Computed values

## GaAgBaGe₂ (space group I4̄m2)
DFT-r2SCAN results
enthalpy of formation: -0.39 eV atom⁻¹

## Mg3BN3 (space group P63/mmc), +1% biaxial strain in the (11-20) plane, other dimensions held
DFT-HSE06 results
calculated smallest direct gap: 2.581 eV
strain energy per atom: 1.902 meV/atom
⟨σ∥⟩ (tension positive): 2.557 GPa

## Cu₂MgSiTe₄ (space group I4̄2m)
OFR2 results
harmonic average of the effective mass of holes over crystal directions: 0.241 m₀

## In₂Ir (space group P6̄2m)
PET-MAD-S 1.6 (machine-learned potential) results
lowest zone-center optical phonon frequency (negative if imaginary): 69.47 cm^-1

## NbSc₄Te₄ (space group C2/m)
DFT-PBEsol results
mean atomic volume: 24.7 A^3/atom

## Al₂NiRh (space group Fm3̄m)
DFT-PBEsol results
remark: without LO-TO splitting
highest-frequency Γ mode without LO–TO splitting: 335 cm^-1

## LiZnP (space group Cmc21)
DFT-HSE06 results
highest Gamma-point phonon wavenumber of the calculated cell: 361.8 cm^-1

## AgLaBaS₃ (space group Cmcm), +3% [001] uniaxial strain, lateral dimensions fixed
DFT-r2SCAN results
remark: without LO-TO splitting
highest-frequency Γ mode without LO–TO splitting: 261 cm^-1

## A15 Mo3Ge (space group Pm-3n)
DFT (LDA) results
remark: doubtful: it includes the strain energy of another functional's geometry
enthalpy of formation: -0.20 eV atom⁻¹
experimental value: formation enthalpy -21 kJ/mol

## Al₅B₂P₂N₅ (space group R3m)
DFT-r2SCAN results
enthalpy of formation: -0.91 eV atom⁻¹

## RhGe₂ (space group Pnnm)
r2SCAN+rVV10 results
density of states N(E) averaged over approximately EF ± 0.2 eV: 0.339 states/eV per atom

## Al₂SSe₂ (space group Imm2)
DFT-PBEsol results
harmonic average of the effective mass of holes over crystal directions: 1.152 m₀
Voigt–Reuss–Hill shear modulus: 20.18 GPa
Young's modulus E in the Hill approximation: 49.70 GPa
ν_VRH: 0.231
polycrystalline longitudinal elastic wave velocity vl: 4.103 km s⁻¹

## HfRe (space group Pm-3m)
DFT-PBEsol results
elastic modulus C44: 82.64 GPa
directionally averaged bare plasma frequency: 7.771 eV
⟨ρλ⟩ (orientational average): 6.898 10⁻¹⁶ Ω m²
ν_VRH: 0.327
polycrystalline longitudinal elastic wave velocity vl: 4.361 km s⁻¹
aggregate shear-wave velocity VS: 2.210 km s⁻¹

## TeO₂ (space group Ima2)
DFT-HSE06 results
calculated smallest direct gap: 3.829 eV
experimental value: TeO2 (alpha-TeO2 (paratellurite), P41212): smallest direct gap 3.79 eV (powder, diffuse reflectance spectroscopy)

## L21 AlNi₂Ta, under biaxial strain of +1% in the (001) plane
DFT-r2SCAN results
ρ: 10.28 g/cm^3
mean nearest-neighbour distance: 2.575 Å
shortest Al–X distance (X in the first shell): 2.575 Å
longest Al bond length in the first coordination shell: 2.575 Å
perpendicular strain ε⊥ along the (001) normal: -1.411 %

## Sc3AgIn2 (space group P4/mmm)
DFT-r2SCAN results
enthalpy of formation: -0.47 eV atom⁻¹

## NiFeAs (space group P6̄2m)
r2SCAN+rVV10 results
remark: not the ground state
density of states N(E) averaged over approximately EF ± 0.4 eV: 0.609 states/eV per atom
spin polarization ratio near the Fermi energy: -28.65 %
maximum local spin moment: 2.862 Bohr magnetons

## MnVSe₂ (space group P4̄m2)
MS-B86bl results
remark: doubtful: it includes the strain energy of another functional's geometry
enthalpy of formation: -0.53 eV atom⁻¹

## LiIO3 (space group P63), at 5 GPa
PET-MAD-S 1.6+D3(BJ) (machine-learned potential) results
lattice thermal conductivity (κxx + κyy + κzz)/3 at room temperature: 5.090 W/(m·K)
basal-plane (⊥ c) lattice thermal conductivity at room temperature: 4.681 W/(m·K)
lattice thermal conductivity κL along c at room temperature: 5.908 W/(m·K)
directionally averaged lattice thermal conductivity at room temperature without isotope scattering: 5.101 W/(m·K)
experimental value: LiIO3 (α, P63) at ambient pressure: thermal conductivity 0.65 W/(m K) (single crystal, along c), thermal conductivity 1.27 W/(m K) (single crystal, in the basal plane)

## Zn₂Co₂Si (space group P3̄m1), constrained to the Co₂Al₂Si lattice
r2SCAN-L results
calculated energy band gap: 0.00 eV

## AlTaZr (space group Imma)
DFT (LDA) results
enthalpy of formation: -0.26 eV atom⁻¹

## SnAgAuPd (space group I4̄m2)
optPBE-vdW results
density of states N(E) averaged over approximately EF ± 0.2 eV: 0.418 states/eV per atom
Fermi-surface average of vF: 7.781 10⁵ m/s

## NiYGe (space group P6₃/mmc)
DFT-HSE06 results
mean atomic volume: 18.1 A^3/atom

## Cd2AsI (space group I-42d)
DFT-r2SCAN results
lowest zone-center optical phonon frequency (negative if imaginary): 27.16 cm^-1

## AgK₄RbO₂Te (space group P4/mmm)
DFT-r2SCAN results
highest Gamma-point phonon wavenumber of the calculated cell: 534.5 cm^-1
energy of mixing ΔE_mix (reference states: Rb₅AgO₂Te and K₅AgO₂Te, both in space group P4/mmm): 0.889 meV/atom

## Rb2SnHg2Te4 (space group C2/m)
PET-OMAD-S (machine-learned potential) results
Voigt–Reuss–Hill shear modulus: 10.46 GPa
Young's modulus E in the Hill approximation: 26.57 GPa
ν_VRH: 0.270
polycrystalline longitudinal elastic wave velocity vl: 2.289 km s⁻¹
aggregate shear-wave velocity VS: 1.285 km s⁻¹
θD^el: 130.2 K

## NbAu₃Se₂STe (space group Cm)
DFT-r2SCAN results
enthalpy of formation: -0.38 eV atom⁻¹

## NiPdMg₂ (space group P4/mmm)
DFT-PBEsol results
remark: doubtful
Fermi-surface average of vF: 5.824 10⁵ m/s

## Cu₂Ni₃La (space group P6/mmm), (0001) biaxial strain, ε∥ = +2.4%, ε⊥ = 0
r2SCAN+SOC results
density of states N(E) averaged over approximately EF ± 0.2 eV: 0.573 states/eV per atom
strain energy per atom: 14.95 meV/atom
⟨σ∥⟩ (tension positive): 6.500 GPa

## Cr₂WO₈ (space group P3̄m1), constrained to the WMo₂O₈ lattice
TASK results
calculated energy band gap: 0.00 eV

## In2Ga2AsP2Sb (space group P2), +2% biaxial strain in the (100) plane
MACE-MPA-0 (machine-learned potential) results
mean atomic volume: 27.0 A^3/atom

## Zn₂PdLa (space group R3m)
DFT (LDA) results
density of states N(E) averaged over approximately EF ± 0.2 eV: 0.665 states/eV per atom
Fermi-surface average of vF: 4.148 10⁵ m/s